Simulation summary

Q: What does GGA-PBEsol give for Mg2GeSiN4 (P21)?
A: The average electronic part of the relative permittivity is 4.727 and the polarization-averaged long-wavelength refractive index is 2.174.

Q: What does r2SCAN+D3(BJ) give for HfGe₂Si₃N₈ (#6)?
A: The average electronic part of the relative permittivity is 4.782 and the polarization-averaged long-wavelength refractive index is 2.187.

Task: estimate the GGA-PBE result for BaSr₂Sn₃O₉ (#164) (remark: doubtful).
Answer: average electronic part of the relative permittivity 4.653 and polarization-averaged long-wavelength refractive index 2.157

Q: What does r²SCAN give for GeSi2N4 (Pm)?
A: The average electronic part of the relative permittivity is 4.290 and the polarization-averaged long-wavelength refractive index is 2.071.

Task: estimate the r²SCAN result for AuCl (I41/amd).
Answer: average electronic part of the relative permittivity 4.780 and polarization-averaged long-wavelength refractive index 2.186

Q: What does GGA-PBE give for SrCaTi₂O₆ (#121)?
A: The average electronic part of the relative permittivity is 6.341.

Q: What does GGA-PBE give for Zn₄SSeTe₂ (#38) (remark: doubtful)?
A: The average electronic part of the relative permittivity is 8.137.

Task: estimate the GGA-PBEsol result for CdMg₃O₄ (#38).
Answer: average electronic part of the relative permittivity 3.496 and polarization-averaged long-wavelength refractive index 1.870

Q: What does GGA-PBE give for TiSiN2O (P21)?
A: The average electronic part of the relative permittivity is 4.806 and the polarization-averaged long-wavelength refractive index is 2.192.

In experiments on BaTiO3 (perovskite), the refractive index is 2.4 (optical). In experiments on BaTiO3 (tetragonal perovskite, P4mm), the electronic permittivity is 5.3 (single crystal, ellipsometry). In experiments on BaTiO3 (tetragonal, P4mm), the size of the birefringence is 0.055 (single crystal, 298 K, negative, n_c - n_a = -0.055).
Q: What does GGA-PBEsol give for rhombohedral barium metatitanate?
A: The average electronic part of the relative permittivity is 6.101, the polarization-averaged long-wavelength refractive index is 2.470 and the optical birefringence (extraordinary minus ordinary) is -0.084.

Q: What does GGA-PBE give for HYO2 (Pmn21)?
A: The average electronic part of the relative permittivity is 3.607 and the polarization-averaged long-wavelength refractive index is 1.899.

In the lab, Bi2S3 (Pnma) shows an electronic permittivity of 10.9 (orthorhombic).
Q: What does r²SCAN give for orthorhombic bismuth sulphide?
A: The average electronic part of the relative permittivity is 10.95 and the polarization-averaged long-wavelength refractive index is 3.309.